{"formula": "ZrTi3O8 (zirconium titanium oxide)", "sg": "P2/c", "xc": "HSE06", "theoretical electronic band gap [eV]": 4.64}
{"formula": "GaRhMo3O8 (gallium rhodium molybdenum oxide)", "sg": "Cc", "xc": "r²SCAN+U", "theoretical electronic band gap [eV]": 1.33}
{"formula": "MgZr2S4", "sg": "Fd-3m", "xc": "r²SCAN", "theoretical electronic band gap [eV]": 0.00}
{"formula": "LiZn2Ga5P8H4", "sg": "I-4m2", "xc": "r²SCANh", "theoretical electronic band gap [eV]": 2.17}
{"formula": "BaCuScTe3 (barium copper scandium telluride)", "sg": "Cmcm", "xc": "r²SCAN", "theoretical electronic band gap [eV]": 0.48}
{"formula": "MnFeSi3 (manganese iron silicide)", "sg": "P-4c2", "xc": "r²SCAN", "theoretical electronic band gap [eV]": 0.00}
{"formula": "YInTe2", "sg": "R-3m", "xc": "HSE06", "theoretical electronic band gap [eV]": 0.23}
{"formula": "HgCd2Te2Se", "sg": "Cmc21", "xc": "r²SCAN+rVV10", "theoretical electronic band gap [eV]": 0.57}
{"formula": "Hf3GeO8", "sg": "I-42m", "xc": "HSE06", "theoretical electronic band gap [eV]": 6.38}
{"formula": "GaAlSb2 (gallium aluminum antimonide)", "sg": "P-4m2", "xc": "HSE06", "theoretical electronic band gap [eV]": 1.10}
{"formula": "Bi4GeTe7", "sg": "P-3m1", "measured": "band gap = 0.22 eV (0 K, intrinsic conductivity against temperature)", "xc": "HSE06", "theoretical electronic band gap [eV]": 1.15}
{"formula": "AgCu2TaSe4 (silver copper tantalum selenide)", "sg": "P-42m", "xc": "HSE06", "theoretical electronic band gap [eV]": 2.32}
{"formula": "SrAg2GeS4", "sg": "I-42m", "measured": "band gap = 1.73 eV (tetragonal Ag2BaGeS4 type, powder, diffuse reflectance)", "xc": "HSE06", "theoretical electronic band gap [eV]": 1.36}
{"formula": "ZrSnO4 (zirconium tin oxide)", "sg": "R-3m", "xc": "HSE06", "theoretical electronic band gap [eV]": 3.65}
{"formula": "Ag2Zn2Fe(PO4)3", "sg": "Cc", "xc": "r²SCAN+U", "theoretical electronic band gap [eV]": 1.38}
{"formula": "Ag2ZnI4 (silver zinc iodide)", "sg": "Fd-3m", "xc": "DD-r²SCANH with spin-orbit coupling", "theoretical electronic band gap [eV]": 2.54}